C$_{6}$H$_{5}$I$_{2}$N (P2$_{1}$2$_{1}$2$_{1}$) (+2% biaxial strain in the (010) plane) was studied in HSE06+D3(BJ), where its theoretical smallest direct gap equals 3.818 eV and its hole mass (harmonic mean over directions) equals 3.461 m_e.

MgZn$_{3}$O$_{4}$ (Cm) was studied in DFT-PBEsol, where its theoretical smallest direct gap equals 1.233 eV. As measured, Mg0.25Zn0.75O (alloy, wurtzite, P63mc) has a band gap of 3.8 eV (film, 300 K, optical absorption).

Li$_{2}$C$_{2}$N$_{2}$TeSe (P3m1) was studied in DFT-HSE06, where its theoretical smallest direct gap equals 4.066 eV.

Within rVV10, Na2H11PO8 (Pmn21) (-1.5% uniaxial strain along [100]) is found to have a theoretical smallest direct gap of 5.074 eV.

Within AK13, Cd$_{5}$Mg$_{2}$S$_{6}$Se (R3m) is found to have a theoretical smallest direct gap of 3.018 eV.

Within DD-PBE0, C6N4 (Pm-3m) is found to have a theoretical smallest direct gap of 5.089 eV.

Sc$_{2}$OS$_{2}$ (P4/nmm) was studied in DFT-r2SCAN (remark: doubtful: the gap is so narrow that the bands may be crossed or inverted), where its theoretical smallest direct gap equals 0.187 eV.

C$_{8}$H$_{4}$N$_{2}$ (P2$_{1}$/c) (at 3 GPa) was studied in GW (G0W0 from r²SCAN), where its theoretical smallest direct gap equals 5.103 eV.